Calculated properties

r²SCAN run on InPS2Se2 (P1) finished: incompressibility = 21 GPa
HISS run on Zn₄Si (Im3̄m) finished: computed E_gap = 0.0 eV
r2SCAN+D3(BJ) run on Bi2In2S3O3 (P1) finished: hole eff. mass (directional harmonic avg.) = 1.186 m_e
LDA run on HgMn₅S₂Te₄ (P3m1), on the lattice of Cd5HgS2Te4 finished: electronic density of states near the Fermi level (within about 0.4 eV) = 0.477 states/eV per atom, electron spin polarization in an energy window around EF = -81.27 %, maximum local spin moment = 4.343 μB
HSE06 run on ZnCdSeTe (R3m) finished: V/N = 29 Å3/atom
PBEsol run on HfNbC2 (R-3m), +3% biaxial strain in the (11-20) plane, other dimensions held finished: average vF = 6.046 10⁵ m/s, direction-averaged ωp = 5.591 eV, bulk resistivity × MFP, directional mean = 10.44 10⁻¹⁶ Ω m², strain energy per atom = 42.33 meV per atom, average in-plane stress (tensile positive) = 18.30 GPa
HISS run on Zn₂CdSe₃ (P3m1), at 3 GPa finished: computed smallest direct gap = 2.407 eV
HSE12s run on ordered Li₃As₀.₅Sb₀.₅ (P6̄m2) finished: computed smallest direct gap = 2.209 eV, hole eff. mass (directional harmonic avg.) = 0.412 m_e
r²SCAN run on MgF₂ (Fd3̄m) finished: low-frequency dielectric constant = 2 [experimental value: MgF2 (P42/mnm): static permittivity 5.29 (at 300 K, by the two-fluid substitution method, on a polycrystal)]
r²SCAN run on CsLiZnS2 (C2/c) finished: V/N = 23 Å3/atom
HLE17 run on Mo₄W₃Nb₂ (P3̄m1) finished: electronic density of states near the Fermi level (within about 0.2 eV) = 0.565 states/eV per atom
PBEsol run on SnIn₂Ag₂Sb (P4̄m2) (remark: without LO-TO splitting) finished: highest optical phonon frequency at Γ = 143 cm-1